{"formula": "monoclinic Sn3TaS5TeSe2", "sg": "Pm", "xc": "rVV10", "near-Fermi-level density of states (DOS, window half-width ≈ 0.4 eV) [states/eV per atom]": 0.283, "VRH shear modulus G [GPa]": 15.20, "Hill-averaged Young's modulus [GPa]": 39.18, "largest normal-mode wavenumber at the simulation cell's Brillouin-zone center [1/cm]": 341.7, "energy relative to the composition-weighted average of TaSn3S5Se3 and TaSn3S5Te3 in their Pm forms [meV per atom]": 4.231, "VRH Poisson's ratio": 0.289}
{"formula": "tetragonal CaC2", "sg": "P4_2/mnm", "experiment": "CaC2 (P-1): volume = 16.32 Å³/atom (diffraction)", "xc": "LDA", "volume [Å^3/atom]": 16.2}
{"formula": "hexagonal ZnTe", "sg": "P6_3mc", "case": "+1% isotropic strain within the (11-20) plane", "xc": "HSE06", "lowest zone-center optical phonon frequency (negative if imaginary) [1/cm]": 43.81}
{"formula": "anatase TiO2", "sg": "I4_1/amd", "case": "+4.5% shear deformation between [001] and [100]", "xc": "PBEsol", "energy relative to the unstrained structure [meV per atom]": 3.354, "tangential stress [GPa]": 2.111}
{"formula": "orthorhombic InSbS3", "sg": "Cmc2_1", "xc": "PET-OMat-S+D3(BJ) (machine-learned potential)", "ΔHf [eV per atom]": -0.49}
{"formula": "monoclinic Sn6S5Te", "sg": "C2/m", "xc": "r2SCAN", "volumetric mass density [g/cm^3]": 5.309, "average nearest-neighbor distance [Å]": 2.794, "lattice constant a [Å]": 7.156, "b-axis length [Å]": 12.85, "cell parameter along the c axis [Å]": 7.258, "conventional unit cell angle β [degrees]": 110.3}
{"formula": "orthorhombic InIr2Y2", "sg": "Immm", "case": "-1.5% isotropic strain within the (100) plane", "xc": "r2SCAN", "lowest zone-center optical phonon frequency (negative if imaginary) [1/cm]": 76.50}
{"formula": "MgCdSe2", "sg": "Cm", "xc": "HSE06", "volumetric mass density [g/cm^3]": 4.427, "average nearest-neighbor distance [Å]": 2.596, "lattice constant a [Å]": 7.405, "b-axis length [Å]": 12.82, "cell parameter along the c axis [Å]": 7.412, "conventional unit cell angle β [degrees]": 109.6}